Simulation summary

We ran GGA-PBEsol on BaC2MgO6 (R-3c) (pressurized to 16 GPa) and found that its average electron effective mass is 1.00 m0.
When B2NP (Pmm2) (pressurized to 0.5 GPa) is calculated with DFT-LDA, the average electron effective mass is 0.73 m0.
We ran DFT-LDA on γ′-trinickel aluminide (remark: doubtful: the smearing may have much effect on the result) and found that its magnetic moment is 0.00 Bohr magnetons per atom. Measurements on it find a net moment of 0.0563 μB/atom (at a low temperature).
When elemental silicon (Ia-3) is calculated with SCC-DFTB (tight binding), the bulk modulus B is 101 GPa. When it is measured, the bulk modulus is 117 GPa (Si-III (bc8), pressure derivative fixed at 5, compression).
When Cu3Mg2CdSb4 (P-42m) is calculated with GGA-PBEsol, the cell parameter a is 6.012 Å, the unit-cell edge length c is 6.653 Å, the density is 5.792 g/cc, the mean distance to the closest neighbouring atom is 2.674 Å, the minimum first-shell coordination distance d_min of Sb is 2.576 Å and the longest Sb bond length in the first coordination shell is 2.901 Å.
When AsCd2PTe6 (Cm) (+1.5% strain applied along the [010] axis) is calculated with rev-vdW-DF2, the average volume per atom is 33.0 A^3/atom.
When BaO3Ta (Pm-3m) is calculated with GGA-PBE, the N(E) within ~0.2 eV of EF is 0.235 states/eV per atom, the Voigt–Reuss–Hill shear modulus is 96.75 GPa, the polycrystalline Young's modulus (Hill) is 245.7 GPa, the stiffness matrix element C11 is 336.8 GPa, the stiffness matrix element C12 is 98.17 GPa and the stiffness matrix element C44 is 84.06 GPa.
When Si4TiW (Amm2) is calculated with GGA-PBEsol, the density is 6.905 g/cc, the mean distance to the closest neighbouring atom is 2.554 Å, the cell parameter a is 3.873 Å, the lattice constant b is 3.347 Å, the unit-cell edge length c is 12.76 Å and the ⟨d⟩ from the W site to its 10 NNs is 2.617 Å.
We ran GW (G0W0@PBE) on hexagonal Li3Sb (P63/mmc) (at 3 GPa) and found that its calculated minimum vertical band gap is 2.603 eV. In the lab, Li3Sb (Fm-3m) shows a smallest direct gap of 3.1 eV (film, optical).
We ran GGA-PBE on colquiriite lithium calcium aluminium fluoride (remark: doubtful) and found that its hole eff. mass (directional harmonic avg.) is 8.359 m0.
We ran GGA-PBEsol on LiNa3S4Zn2 (Imm2) (pressurized to 5 GPa) and found that its cell parameter a is 3.774 Å, its lattice constant b is 8.203 Å, its unit-cell edge length c is 11.20 Å, its density is 3.209 g/cc, its mean distance to the closest neighbouring atom is 2.397 Å and its minimum first-shell coordination distance d_min of Na is 2.481 Å.
When GePd4Si3 (R3) is calculated with PET-OMat-S (machine-learned potential), the formation energy is -0.37 eV/atom.
We ran MACE-MPA-0 (machine-learned potential) on Ir9NbTaTi (P4mm) and found that its formation energy is -0.67 eV/atom.
We ran optB88-vdW on As3In4Sb (Cm) (-1.6% strain applied along the [100] axis) and found that its calculated E_gap is 0.00 eV.
We ran GGA-PBE on a sheet of TiMoS2Se2 and found that its N(E) within ~0.2 eV of EF is 0.554 states/eV per atom.
When Ag2CuSn (P3m1) (pressurized to 2.5 GPa) is calculated with SevenNet-0 (machine-learned potential), the average volume per atom is 18.2 A^3/atom.
When wurtzite gallium monophosphide (P63mc) is calculated with GGA-PBEsol, the average electron effective mass is 0.17 m0. Measurements on GaP (F-43m) find an electron mass of 0.25 m_e (n-type, cyclotron mass, B along [100], pulsed-field cyclotron resonance).
When CuPt-ordered AsGa2Sb (R3m) is calculated with GGA-PBE, the Voigt–Reuss–Hill shear modulus is 32.56 GPa, the polycrystalline Young's modulus (Hill) is 80.54 GPa, the stiffness matrix element C11 is 97.85 GPa, the stiffness matrix element C12 is 29.73 GPa, the stiffness matrix element C13 is 23.75 GPa and the stiffness matrix element C33 is 108.7 GPa.
We ran rSCAN on Be3Na2S4 (P-6m2) (+1.2% isotropic strain within the (0001) plane) (remark: doubtful) and found that its hole eff. mass (directional harmonic avg.) is 0.767 m0.
We ran GFN1-xTB (tight binding) on AlGa2P3 (I-4m2) and found that its average volume per atom is 22.1 A^3/atom.
We ran GGA-PBEsol on diniobium pentoxide (Pmm2) (-1.6% isotropic strain within the (010) plane) and found that its cell parameter a is 3.747 Å, its lattice constant b is 7.391 Å, its unit-cell edge length c is 6.085 Å, its density is 5.239 g/cc, its mean distance to the closest neighbouring atom is 1.905 Å and its minimum first-shell coordination distance d_min of O is 1.873 Å. Experiment gives unstrained Nb2O5 (phase not stated) a density of 4.5 g/cm³.
We ran LAK on a sheet of WMoS4 (+2% uniaxial strain along a shortest lattice vector) and found that its ionization energy is 6.05 eV.
When As3BiCu4S4 (Pm) (+0.8% isotropic strain within the (001) plane) is calculated with GGA-PBEsol (remark: doubtful: the average over energy may be far from the value at the Fermi level itself, and can even change the other way), the N(E) within ~0.4 eV of EF is 0.131 states/eV per atom.
When cubic dipotassium hexabromorhenate is calculated with TASK (remark: not the ground state), the magnetic moment is 0.33 Bohr magnetons per atom.